First-principles data

Ga4GeSb2Se (space group I-42m) by r2SCAN+rVV10 → B_0 58 GPa
Sc3Rh4Cu (space group R-3m) by DFT (r2SCAN) → B_0 158 GPa
monoclinic InIr₂O₆ (space group P2₁/m) by DFT (r2SCAN) → B_0 196 GPa
rock-salt potassium hydride by DFT (r2SCAN) → B_0 15 GPa; vs experimental value: bulk modulus = 15.6 GPa (powder, high-pressure X-ray diffraction)
orthorhombic ZnCrN₂ (space group Pna2₁) by DFT (r2SCAN) → B_0 181 GPa
α-samarium metaborate by DFT (r2SCAN) → B_0 137 GPa
orthorhombic Zn₂Ga₂O₅ (space group Cmcm) by DFT (r2SCAN) → B_0 68 GPa
Ca3Pr2Pb4 (space group P21/c) by DFT (r2SCAN) → B_0 44 GPa
triclinic CaLaFeSbO₆ (space group P1) by r2SCAN+U → B_0 147 GPa
Y3In2Ga3O12 (space group Ia-3d) by DFT (r2SCAN) → B_0 162 GPa
monoclinic SrAs₂P (space group C2/m) by DFT (r2SCAN) → B_0 45 GPa
rhombohedral sodium hexahydroxogermanate (space group R3̄) by r2SCAN+rVV10 → B_0 40 GPa
wurtzstannite copper zinc germanium sulfide by DFT (r2SCAN) → B_0 82 GPa
orthorhombic Zn₃Te₂Se (space group Imm2) by r2SCAN+rVV10 → B_0 57 GPa
cubic Zr₆PdZn (space group Pm3̄) by DFT (r2SCAN) → B_0 108 GPa
wurtz-stannite Ag₂HgGeS₄ (space group Pmn2₁) by r2SCAN+rVV10 → B_0 62 GPa